SnWO5 (Pm), at 15 GPa by PBEsol → volume per atom 12.0 Å³/atom
trigonal CoF₆InNa (P321) by PBE+U → volume per atom 13.6 Å³/atom
HFeO2 (P-1), at 6 GPa by LDA → volume per atom 8.0 Å³/atom [measured: HFeO2 (Cmc21) at ambient pressure: volume = 9.32 Å³/atom (diffraction)]
Li2AgHF2 (P-3m1), +3% biaxial strain in the (0001) plane by PET-MAD-S 1.6 (machine-learned potential) → volume per atom 10.6 Å³/atom
tetragonal ordered Mg₀.₄Cd₀.₆S₀.₈Te₀.₂ (I-4m2) by PET-OMat-S (machine-learned potential) → volume per atom 26.7 Å³/atom
orthorhombic CdHg₂Se₄Sn (Pmmm) by PBEsol → volume per atom 23.5 Å³/atom
triclinic O₂Si (P1), -0.5% biaxial strain in the (001) plane by PET-MAD-S 1.6 (machine-learned potential) → volume per atom 16.9 Å³/atom [measured: unstrained O2Si (P1): volume = 14.74 Å³/atom (diffraction)]
monoclinic C₃GeNb₃Sn (Pm) by PET-MAD-S 1.6 (machine-learned potential) → volume per atom 16.9 Å³/atom
delta′-NTi₂ by PET-MAD-S 1.6 (machine-learned potential) → volume per atom 12.6 Å³/atom [measured: volume = 12.58 Å³/atom (diffraction)]
monoclinic ordered Ge₀.₅Si₀.₅O₂ (Cc), +1% biaxial strain in the (100) plane by BLYP → volume per atom 15.7 Å³/atom
inverse Heusler Mn2CoGe (F-43m) by PBE (remark: doubtful) → volume per atom 11.8 Å³/atom
rhombohedral Sb₂SnTe₄ (R-3m), -1.2% uniaxial strain along [11-20] by rev-vdW-DF2 → volume per atom 32.5 Å³/atom [measured: unstrained Sb2SnTe4 (R-3m): volume = 31.94 Å³/atom (diffraction)]